{"compound": "Sr2TiRuO6", "space_group": "I4/m", "method": "SevenNet-0 (machine-learned potential)", "remark": "without LO-TO splitting", "top zone-centre optical mode [cm-1]": 727}
{"compound": "TiKS2", "space_group": "R-3m", "method": "WC", "total magnetic moment per atom [Bohr magnetons per atom]": 0.22}
{"compound": "NbZr2HfO8", "space_group": "I-4", "method": "DFT (PBE)", "remark": "doubtful", "average DOS within approximately ±0.4 eV of the Fermi level [states/eV per atom]": 0.328}
{"compound": "RuBiSc2O6", "space_group": "R3", "method": "DFT (PBEsol)", "density [g/cm3]": 6.787, "mean nearest-neighbour distance [Å]": 2.071, "cell parameter a [Å]": 5.435, "cell parameter along the c axis [Å]": 14.23, "average nearest-neighbor distance at the 6-coordinate Ru site [Å]": 2.052}
{"compound": "VMnAs2Br2", "space_group": "Pm", "method": "DFT (PBE)", "max. atomic spin moment ms [μ_B]": 2.939}
{"compound": "fcc copper", "method": "WC", "B0 [GPa]": 163, "experimental value": "bulk modulus = 138 GPa (293 K)"}
{"compound": "MgCd5Se5Te", "space_group": "Cm", "method": "DFT (PBEsol)", "electron effective mass m* [m0]": 0.07}
{"compound": "TiWO5", "space_group": "I4mm", "system": "at 9 GPa", "method": "HSE06 hybrid DFT", "computed band gap [eV]": 2.18}
{"compound": "TiSnBa2O6", "space_group": "P4mm", "method": "PBEsol0", "computed band gap [eV]": 4.34}
{"compound": "HfZrTi2O8", "space_group": "Pm", "method": "WC", "remark": "doubtful", "direction-averaged hole mass mh (harmonic mean) [m0]": 1.197}
{"compound": "RhVHf2", "space_group": "I41/amd", "method": "MACE-MPA-0 (machine-learned potential)", "heat of formation [eV/atom]": -0.44}
{"compound": "AlScN2", "space_group": "Cm", "system": "[001] axis strained by +3%, remaining dimensions unchanged", "method": "LAK", "computed smallest direct gap [eV]": 3.704}
{"compound": "Th2CeO6", "space_group": "Immm", "system": "-0.8% uniaxial strain along [001]", "method": "r2SCAN meta-GGA", "mean atomic volume [Å^3/atom]": 14.2}
{"compound": "NiSrBaAsO6", "space_group": "F-43m", "system": "+1% axial strain in the [001] direction", "method": "PET-MAD-S 1.6 (machine-learned potential)", "E_strained − E_unstrained [meV atom⁻¹]": 0.376, "stress along the uniaxial loading direction (positive for tension) [GPa]": 0.753}
{"compound": "TiZnSnTe4", "space_group": "R3m", "method": "rVV10", "total magnetic moment per atom [Bohr magnetons per atom]": 0.04}
{"compound": "GaIn4PAs4", "space_group": "R3m", "system": "+2.4% axial strain in the [0001] direction", "method": "DFT (PBEsol)", "E_strained − E_unstrained [meV atom⁻¹]": 4.562, "stress along the uniaxial loading direction (positive for tension) [GPa]": 2.320}
{"compound": "cesium dichloroiodide", "space_group": "R-3m", "method": "r2SCAN meta-GGA", "mean atomic volume [Å^3/atom]": 36.1, "experimental value": "volume = 35.27 Å³/atom (diffraction)"}
{"compound": "Al2TeSe", "space_group": "P3m1", "method": "r2SCAN+D3(BJ)", "heat of formation [eV/atom]": -0.58}
{"compound": "AlY3N4", "space_group": "P-43m", "method": "DFT (PBEsol)", "remark": "doubtful: it includes the strain energy of another functional's geometry", "heat of formation [eV/atom]": -1.37}
{"compound": "In3GaSbP3", "space_group": "R3m", "system": "-1.5% biaxial strain in the (0001) plane, other dimensions held", "method": "r2SCAN meta-GGA", "E_strained − E_unstrained [meV atom⁻¹]": 5.873, "average of the two in-plane principal stresses (tension taken as positive) [GPa]": -2.448}
{"compound": "Ga3P2Sb", "space_group": "P3m1", "system": "fixed In3P2Sb cell", "method": "DFT-LDA", "remark": "doubtful", "elastic stiffness constant C13 [GPa]": -2.22, "elastic stiffness constant C33 [GPa]": 67.49, "elastic stiffness constant C44 [GPa]": 27.54}
{"compound": "Sn2GeSe6", "space_group": "P-31m", "system": "+1.2% isotropic strain within the (0001) plane", "method": "MACE-MPA-0+D3(BJ) (machine-learned potential)", "remark": "without LO-TO splitting", "top zone-centre optical mode [cm-1]": 205}
{"compound": "MoHfN2", "space_group": "P-3m1", "method": "MACE-MPA-0 (machine-learned potential)", "minimum optical phonon frequency ω_min at the Γ point (imaginary modes negative) [cm-1]": 115.8}
{"compound": "GeSn7", "space_group": "P-43m", "method": "DFT (PBE)", "heat of formation [eV/atom]": 0.02}
{"compound": "NiFe7", "space_group": "Im-3m", "system": "+1.6% isotropic strain within the (111) plane", "method": "RPBE", "total magnetic moment per atom [Bohr magnetons per atom]": 2.37}
{"compound": "FeCo2Ga", "space_group": "Cmmm", "system": "+2% biaxial strain in the (001) plane", "method": "DFT (PBEsol)", "total magnetic moment per atom [Bohr magnetons per atom]": 1.25, "experimental value": "unstrained FeCo2Ga (Fm-3m): saturation moment per atom = 1.29 μB (at 4.2 or 5 K)"}
{"compound": "Ir4ZnMgO8", "space_group": "F-43m", "method": "HSE06@PBE", "computed band gap [eV]": 2.25}
{"compound": "NiCoFe", "space_group": "P3m1", "method": "revTPSS", "average DOS within approximately ±0.2 eV of the Fermi level [states/eV per atom]": 0.898, "Fermi-surface average of vF [10⁵ m/s]": 2.991, "degree of spin polarisation around EF [%]": -65.58, "max. atomic spin moment ms [μ_B]": 2.655}
{"compound": "lanthanum tristannide", "space_group": "Pm-3m", "system": "fixed LaPb3 cell", "method": "MACE-MPA-0 (machine-learned potential)", "remark": "without LO-TO splitting", "top zone-centre optical mode [cm-1]": 98}
{"compound": "antiperovskite Ca3PbO", "space_group": "Pm-3m", "method": "MACE-MPA-0 (machine-learned potential)", "B0 [GPa]": 53}
{"compound": "cubic perovskite potassium zinc fluoride", "system": "-0.75% axial strain in the [001] direction", "method": "DFT (PBE)", "electron effective mass m* [m0]": 0.44}
{"compound": "SiSn", "space_group": "P2/c", "method": "DFT (PBE)", "minimum nearest-neighbour distance for Sn [Å]": 2.797}